{"compound": "SnSi3Ge4", "space_group": "P-43m", "system": "+2% (001) biaxial strain", "method": "LDA", "mean atomic volume [Å³ per atom]": 23}
{"compound": "Cu2HN", "space_group": "R3m", "method": "PBE", "mean atomic volume [Å³ per atom]": 10}
{"compound": "CaCuPbO4", "space_group": "I4mm", "method": "PBEsol", "calculated band-gap energy [eV]": 0.0}
{"compound": "CdCo2O4 spinel", "method": "r²SCAN", "total magnetic moment per atom [μ_B/atom]": 0.0}
{"compound": "VCl2", "space_group": "C2/m", "system": "+4.5% shear, axes [010] and [001]", "method": "PBE+D2", "maximum local spin moment [μ_B]": 2.317}
{"compound": "Na4CuTl3", "space_group": "P-4m2", "method": "PBE+D3(BJ)", "average DOS within approximately ±0.2 eV of the Fermi level [states/eV per atom]": 0.392}
{"compound": "Fe", "space_group": "Fm-3m", "system": "spin-unpolarized", "method": "PBE", "mean atomic volume [Å³ per atom]": 10, "observed": "Fe (Fm-3m): volume 11.58 Å³/atom (diffraction)"}
{"compound": "Mg2TlAlCl8", "space_group": "Cmmm", "system": "at 2 GPa", "method": "HSE06@PBE", "calculated direct gap Eg,dir [eV]": 3.657}
{"compound": "Pt2GeSi", "space_group": "Pmn21", "method": "r²SCAN", "average DOS within approximately ±0.2 eV of the Fermi level [states/eV per atom]": 0.216}
{"compound": "WTeMo2O12", "space_group": "P4", "method": "B3LYP", "calculated direct gap Eg,dir [eV]": 2.221}
{"compound": "trigonal Te", "method": "vdW-DF-cx", "remark": "doubtful", "VRH shear modulus G [GPa]": 22.96, "Hill Young's modulus EH [GPa]": 57.02, "single-crystal elastic constant C11 [GPa]": 54.37, "single-crystal elastic constant C12 [GPa]": 13.27, "single-crystal elastic constant C13 [GPa]": 34.02, "single-crystal elastic constant C33 [GPa]": 86.13, "observed": "shear modulus 16 GPa (trigonal), Young's modulus 41 GPa, C11 33 GPa, C12 9 GPa (single crystal, 293 K, ultrasonic), C13 24.9 GPa (trigonal, single crystal, 298 K), C33 71 GPa (single crystal)"}
{"compound": "La2CrVO6", "space_group": "P4/mmm", "method": "MACE-MPA-0 (machine-learned potential)", "softest optical mode frequency at q = 0 (negative if unstable) [cm^-1]": -60.29}
{"compound": "Sb2Ga2N3As", "space_group": "Cm", "method": "PBE", "remark": "doubtful: the result may have an error that comes from the set-up or the analysis", "d_avg (Sb site to first-shell neighbours) [angstrom]": 2.438}
{"compound": "Sn2Ge2STe3", "space_group": "Cm", "method": "PBEsol0", "calculated band-gap energy [eV]": 1.4}
{"compound": "LiSnTeSe", "space_group": "R3m", "method": "PBE", "formation energy from the elements [eV atom⁻¹]": -0.6}
{"compound": "Sn4SSe5Te2", "space_group": "P3m1", "method": "PBE", "calculated band-gap energy [eV]": 0.0}
{"compound": "Li2CoTiO4", "space_group": "P-1", "method": "HSE06", "remark": "doubtful: it includes the strain energy of another functional's geometry", "total energy with respect to the C2/m-ordered phase [meV atom⁻¹]": -75.60}
{"compound": "wurtzite GaN", "method": "r2SCAN+D4", "remark": "without LO-TO splitting", "maximum zone-center phonon frequency (no LO-TO splitting) [cm^-1]": 706, "observed": "highest zone-centre phonon 692 cm⁻¹ (300 K, inelastic x-ray scattering)"}
{"compound": "GeC", "space_group": "P63/mmc", "method": "PBE+D3(BJ)", "crystal density [g/cm³]": 3.988, "average nearest-neighbour interatomic distance [angstrom]": 1.864, "lattice parameter a [angstrom]": 3.228, "unit-cell parameter c [angstrom]": 7.809, "avg. NN distance at the Ge site (3 neighbors) [angstrom]": 1.864}
{"compound": "SiO2", "space_group": "P6322", "system": "+2.4% (0001) biaxial strain", "method": "Tersoff (force field)", "remark": "without LO-TO splitting", "maximum zone-center phonon frequency (no LO-TO splitting) [cm^-1]": 1224, "observed": "unstrained SiO2 (rutile (stishovite), P42/mnm): highest zone-centre phonon 967 cm⁻¹ (Raman scattering)"}
{"compound": "Li2Be2CTe", "space_group": "P4mm", "system": "P = 15 GPa", "method": "PBEsol+D3", "calculated band-gap energy [eV]": 0.0}
{"compound": "ScCu2InO4", "space_group": "C2/m", "system": "uniaxial strain ∥ [001]: +1%", "method": "PBEsol", "average transverse strain [%]": -0.248}
{"compound": "NbSI2", "system": "sheet", "method": "PBEsol", "remark": "doubtful", "harmonic mean of the directional hole effective masses [mₑ]": 4.398}
{"compound": "MnSe", "space_group": "I-4m2", "system": "-3.6% equibiaxial strain in (110), other strain components zero", "method": "SevenNet-0 (machine-learned potential)", "remark": "doubtful", "maximum zone-centre phonon frequency ω_max of the modelled cell [cm^-1]": 230.6, "E_strain [meV atom⁻¹]": 24.95, "mean biaxial stress (tension positive) [GPa]": -4.328}